Simulation summary

* Ti₃C₂Al MAX phase: SCAN density of states within about 0.4 eV of the Fermi level 0.301 states/eV per atom
* RuMn₃O₈ (Pm), uniaxial [100] strain of +1.6%: PBEsol (remark: not the ground state; doubtful) net magnetic moment 0.59 μB/atom
* Pb₂SSe, two-dimensional (2D) nanosheet, biaxial in-plane strain ε = +2%: LDA energy relative to the unstrained cell 9.286 meV/atom, mean in-plane stress, positive in tension 1.634 N/m
* NiAs (F4̄3m): PBE density of states within about 0.2 eV of the Fermi level 0.826 states/eV per atom, mean Fermi velocity 6.371 10⁵ m/s, energy relative to the Cmc21 structure 326.5 meV/atom
* BaSe2 (I4/mmm): PBE+D3(BJ) volume 31.9 Å³/atom; vs experimental value: BaSe2 (C2/c): volume = 33.10 Å³/atom (diffraction)
* SnGe2Te3 (P1), P1 order with 56% unlike pairs: PBEsol density 6.474 g/cm³, mean distance to the nearest neighbour 2.883 Å, lattice constant a 7.383 Å, lattice constant b 7.395 Å, lattice constant c 7.406 Å
* YNi4B (P6/mmm), +1.2% biaxial strain in the (10-10) plane: r2SCAN density of states within about 0.4 eV of the Fermi level 0.568 states/eV per atom, energy relative to the unstrained cell 3.461 meV/atom, mean in-plane stress, positive in tension 3.763 GPa
* Mn5NiSnGe (Amm2): BLYP density of states within about 0.2 eV of the Fermi level 0.859 states/eV per atom, spin polarisation near the Fermi level 8.04 %, largest spin moment on one atom 2.094 μB
* WMoS₃Se (P3m1): PBE+D3(BJ) volume 17.9 Å³/atom
* CoNiPI (P3m1): rev-vdW-DF2 formation energy -0.05 eV/atom
* Ga3B2P3Sb2 (R3m), at 8 GPa: PBE (remark: doubtful: the k-mesh, or the interpolation on it, may be too coarse) density of states within about 0.2 eV of the Fermi level 0.121 states/eV per atom
* TaMnCoAl (F4̄3m): LDA density 10.79 g/cm³, mean distance to the nearest neighbour 2.524 Å, lattice constant a 5.830 Å, mean distance from the Co site to its 8 nearest neighbours 2.524 Å
* ThAu₂ (P6/mmm), at a pressure of 1.5 GPa: r2SCAN volume 22.4 Å³/atom; vs experimental value: ThAu2 (P6/mmm) at ambient pressure: volume = 22.25 Å³/atom (diffraction)
* CsHg₄As₃ (P4/mmm): PET-OMat-S (machine-learned potential) elastic constant C44 6.48 GPa, Poisson's ratio (Hill average) 0.352, longitudinal speed of sound in a polycrystal 1.952 km/s, transverse speed of sound in a polycrystal 0.933 km/s, elastic Debye temperature 101.2 K
* AlBN₂ (P4̄m2): PBE static dielectric constant 10.6
* BiSbSeTe₂, two-dimensional (2D) nanosheet, biaxial in-plane strain ε = +2%: PBE energy relative to the unstrained cell 5.485 meV/atom, mean in-plane stress, positive in tension 1.300 N/m